Calculated properties

Within r2SCAN, CuGe2O5 (space group #51) is found to have a volume of 13 Å3/atom.
the scandium niobium oxide ScNbO4 (space group #30) was studied in HSE06, where its volume equals 12 Å3/atom.
the bismuth niobium oxide BiNbO4 (space group #52) was studied in r2SCAN, where its volume equals 14 Å3/atom. Measurements on it find a volume of 13.83 Å³/atom (diffraction).
W2Ta2Ba3Rb2O15 (space group #164) was studied in r2SCAN, where its volume equals 15 Å3/atom.
the potassium cobalt sulfide K5Co8S10 (space group #1) was studied in r2SCAN, where its volume equals 21 Å3/atom.
Within r2SCAN, BiAuO2 (space group C2/c) is found to have a volume of 19 Å3/atom.
Within r2SCAN, rocksalt ScSe (space group #225) (spin-paired calculation) is found to have a volume of 20 Å3/atom. When ScSe (Fm-3m) is measured, the volume is 20.09 Å³/atom (diffraction).
Within r2SCAN, SnFeCuLiS4 (space group #6) is found to have a volume of 20 Å3/atom.
Mo2ReSi (space group P42/mmc) was studied in PBEsol, where its volume equals 14 Å3/atom.
the iron ruthenium aluminum silicide FeRu2Al4Si (space group #123) was studied in r2SCAN, where its volume equals 13 Å3/atom.
the zirconium titanium nitride Zr2TiN4 (space group #122) was studied in r2SCANh, where its volume equals 11 Å3/atom.
Within r2SCAN, TiZr5Hf6Ba12O36 (space group #123) is found to have a volume of 15 Å3/atom.
the thallium mercury sulfide Tl2HgS2 (space group #2) was studied in r2SCAN+rVV10, where its volume equals 28 Å3/atom.
Ga2Mg2SeS4 (space group #164) was studied in r2SCAN+rVV10, where its volume equals 21 Å3/atom.
the scandium tungsten carbide ScW2C3 (space group #194) was studied in PBEsol, where its volume equals 11 Å3/atom.
AlZnGeN3 (space group #21) was studied in r2SCAN, where its volume equals 11 Å3/atom.
Hf2Ta2C2AsP (space group P63mc) was studied in r2SCAN, where its volume equals 15 Å3/atom.
Within r2SCAN, intermetallic Fe7Ga (space group #229) is found to have a volume of 12 Å3/atom.
intermetallic Ta2VWRe4 (space group #166) was studied in r2SCAN, where its volume equals 15 Å3/atom.
HgSe (space group P-3m1) was studied in rev-vdW-DF2, where its volume equals 29 Å3/atom. When HgSe (F-43m) is measured, the volume is 27.98 Å³/atom (diffraction).
the actinium copper oxide Ac2Cu2O5 (space group #55) was studied in r2SCAN+U, where its volume equals 13 Å3/atom.
KSiH3 (space group #11) was studied in r2SCAN, where its volume equals 16 Å3/atom. When KSiH3 (Pnma) is measured, the volume is 16.26 Å³/atom (diffraction).
Cs10Hf5O2F30 (space group C2/m) was studied in r2SCAN+rVV10, where its volume equals 19 Å3/atom.
GaIn2ScSr2O8 (space group #26) (spin-paired calculation) was studied in r2SCAN, where its volume equals 13 Å3/atom.